DFT results

Task: estimate the r2SCAN+rVV10 result for β-CsBiS<sub>2</sub>.
Answer: average volume per atom 33.2 A^3/atom

Task: estimate the r2SCAN meta-GGA result for K<sub>2</sub>SrCu in Cmcm, #63.
Answer: average volume per atom 50.9 A^3/atom

Task: estimate the r2SCAN+rVV10 result for Ba2HfSe2S2 in I4/mmm.
Answer: average volume per atom 28.5 A^3/atom

Q: What does r2SCAN meta-GGA give for ScSBr in P42/mmc?
A: The average volume per atom is 25.4 A^3/atom.

Q: What does r2SCAN meta-GGA give for Na<sub>2</sub>CoInH<sub>6</sub> in Fm-3m, #225?
A: The average volume per atom is 10.5 A^3/atom.

Task: estimate the DFT (PBEsol) result for AcRhC in P42/mmc.
Answer: average volume per atom 19.8 A^3/atom

Q: What does r2SCAN+rVV10 give for Ca<sub>3</sub>Cu<sub>2</sub>Be<sub>2</sub>As<sub>4</sub> in P-3m1, #164?
A: The average volume per atom is 18.9 A^3/atom.

Task: estimate the r2SCAN+rVV10 result for ThHO in F-43m, #216.
Answer: average volume per atom 14.3 A^3/atom

Q: What does r2SCAN meta-GGA give for K<sub>2</sub>Li(SCN)<sub>3</sub> in Pna2<sub>1</sub>, #33?
A: The average volume per atom is 20.4 A^3/atom.

Task: estimate the r2SCAN meta-GGA result for LuMg<sub>2</sub>B<sub>6</sub> in P6/mmm, #191.
Answer: average volume per atom 10.1 A^3/atom

Experiment gives K2SiF6 (Fm-3m) a volume of 14.99 Å³/atom (diffraction).
Task: estimate the r2SCAN meta-GGA result for hieratite (K<sub>2</sub>SiF<sub>6</sub>).
Answer: average volume per atom 14.4 A^3/atom

In experiments on Na2O2 (P-62m), the volume is 12.40 Å³/atom (diffraction).
Q: What does r2SCAN+rVV10 give for Na2O2 in R-3?
A: The average volume per atom is 14.9 A^3/atom.

Q: What does r2SCAN meta-GGA give for HfO in P-62m, #189?
A: The average volume per atom is 12.4 A^3/atom.

Q: What does DFT (PBEsol) give for ScCuH in P4/nmm?
A: The average volume per atom is 11.7 A^3/atom.

Q: What does r2SCAN+rVV10 give for RbSe in P-62m, #189?
A: The average volume per atom is 38.1 A^3/atom.

Task: estimate the HSE06 hybrid DFT result for Na₂TiMoO₆ in No. 2.
Answer: average volume per atom 12.4 A^3/atom